DFT results

formula & symmetry & system & experiment & method & remark & result \\
\hline
GaIn5N6 & P3m1 & +2.4% uniaxial strain along [0001] & - & DFT (PBEsol) & - & strain energy 5.296 meV per atom; applied uniaxial stress (σ > 0 for tension) 4.967 GPa \\
Li3Fe3PdO8 & R-3m & - & - & DFT (PBEsol) & - & average volume per atom 10 Å^3/atom \\
ordered Ge1.5Si1.5N4 & Pm & -3% uniaxial strain along [001], other dimensions held & - & DFT (PBE) & - & me* 0.39 mₑ \\
Ga6P5As & Cm & - & - & r2SCAN meta-GGA & - & average volume per atom 21 Å^3/atom \\
AuCuSn8 & C222 & +1.6% uniaxial strain along [010] & - & DFT (PBE) & - & average volume per atom 26 Å^3/atom \\
ordered W0.5Mo0.5 & P4/mmm & on the lattice of WRu & - & DFT (PBE) & - & frequency of the lowest Γ-point optical mode (negative values denote imaginary frequencies) 147.8 cm⁻¹ \\
KLaTi2O6 & P4/mmm & +3% biaxial strain in the (100) plane & - & PET-OMat-S (machine-learned potential) & - & average volume per atom 13 Å^3/atom \\
Li2ZnHfH8 & P-1 & at 5 GPa & - & DFT (PBE) & - & theoretical lowest direct bandgap 2.112 eV \\
NbPt2Te6 & C2/m & - & - & vdW-DF-cx & - & formation energy from the elements -0.2 eV atom⁻¹ \\
TlPbI3 (thallium lead iodide) & Pm-3m & at 4 GPa & TlPbI3 (Cmcm) at ambient pressure: band gap = 2.17 eV (single crystal, UV-vis-IR absorption spectroscopy) & HSE06 hybrid DFT & - & theoretical band-gap energy 1.3 eV \\
Cu4Sc3GaO8 & P-3m1 & - & - & MACE-MPA-0 (machine-learned potential) & - & average volume per atom 13 Å^3/atom \\
HfZr4N5 & I4/m & - & - & LAK & - & formation energy from the elements -1.8 eV atom⁻¹ \\
BaCuSeF & P4/nmm & - & - & DFT (PBEsol) & - & static dielectric constant κ 14 \\
ordered Hf0.5Zr0.5Ge0.5Si0.5O4 & I-4 & - & - & HSE06@PBE & - & theoretical lowest direct bandgap 6.279 eV \\
trigonal kalsilite (KAlSiO4) & - & -3% biaxial strain in the (0001) plane, other dimensions held & - & DFT (PBEsol) & - & reciprocal of the direction-averaged inverse hole effective mass 1.828 mₑ; strain energy 11.94 meV per atom; average in-plane stress (tensile positive) -4.411 GPa \\
TaNbO5 & Pmc21 & +1.5% biaxial strain in the (010) plane & - & SevenNet-0 (machine-learned potential) & - & average volume per atom 19 Å^3/atom \\
orthorhombic-I hafnia & - & - & HfO2 (phase not stated): smallest direct gap = 5.9 eV & HSE06@PBE & - & theoretical lowest direct bandgap 5.859 eV \\
BaSrZr2O6 & P4/mmm & - & - & r2SCAN meta-GGA & - & average volume per atom 15 Å^3/atom \\
ordered Hf0.5Ti0.5Se2 & - & two-dimensional crystal, +4% uniaxial strain along a shortest lattice vector & - & r2SCAN meta-GGA & - & theoretical lowest direct bandgap 0.194 eV \\
LaLuF6 & P2/m & - & - & DFT (PBE) & - & Voigt–Reuss–Hill shear modulus 29.40 GPa; Young's modulus (Voigt–Reuss–Hill average) 77.00 GPa; VRH Poisson's ratio 0.310; aggregate compressional wave velocity VP 4.439 km s⁻¹; transverse acoustic velocity vT in polycrystalline form 2.331 km s⁻¹ \\
CaBAs & C2/m & -2.4% biaxial strain in the (001) plane & - & DFT (PBEsol) & - & DOS near EF (about ±0.2 eV) 0.712 states/eV per atom; strain energy 7.156 meV per atom; average in-plane stress (tensile positive) -2.168 GPa \\
TaSiCSn & Pmm2 & at 20 GPa & - & DFT-LDA & doubtful & Fermi-surface average of vF 4.647 10⁵ m/s \\
FeNbO2S2 & Pm & at 8 GPa & - & PET-OMat-S (machine-learned potential) & - & average volume per atom 13 Å^3/atom \\
CoNiSi4 & P4/mmm & +1% biaxial strain in the (001) plane & - & GFN1-xTB (tight binding) & - & frequency of the lowest Γ-point optical mode (negative values denote imaginary frequencies) -47.45 cm⁻¹ \\